We ran r2SCAN+D3(BJ) on As3 Ga6 P2 Sb1 (Cm) (remark: doubtful: it includes the strain energy of another functional's geometry) and found that its formation energy is -0.40 eV per atom.
When Cd2 Cu1 Ge1 O4 (Cm) is calculated with DFT (PBE), the formation energy is -0.85 eV per atom.
We ran SevenNet-0 (machine-learned potential) on Co3 Cu2 Fe2 Pt7 (P4mm) and found that its formation energy is -0.13 eV per atom.
When Al1 Pt1 (R-3m) is calculated with DFT (PBE), the formation energy is -0.81 eV per atom. Measurements on Al1 Pt1 (P213) find a formation enthalpy of -199.9 kJ/mol (quoted from the de Boer and Pretorius compilations).
When C1 N2 Nb1 Ti2 (Imm2) is calculated with PET-OMAD-S (machine-learned potential), the formation energy is -1.47 eV per atom.
When Na5CoO4 (Pmn21) is calculated with PBE+U, the formation energy is -1.54 eV per atom.
When Hg1 O4 Pb2 Pd1 (P4/mmm) is calculated with DFT (r2SCAN) (remark: doubtful: it includes the strain energy of another functional's geometry), the formation energy is -0.69 eV per atom.
We ran PET-OMat-S (machine-learned potential) on Ge2 Sn1 Te3 (P4/mmm) and found that its formation energy is -0.13 eV per atom.
We ran revTPSS on PtNi3GeSi3 (Pm) (remark: doubtful: it includes the strain energy of another functional's geometry) and found that its formation energy is -0.55 eV per atom.
We ran DFT-LDA on Ta2ReMoP4 (P3m1) (remark: doubtful: it includes the strain energy of another functional's geometry) and found that its formation energy is -0.73 eV per atom.
We ran PBE+D3(BJ) on As5 In6 Sb1 (P3m1) (remark: doubtful: it includes the strain energy of another functional's geometry) and found that its formation energy is -0.14 eV per atom.
When Ba1 Cu1 Ga1 P2 (I-4m2) is calculated with rev-vdW-DF2, the formation energy is -0.61 eV per atom.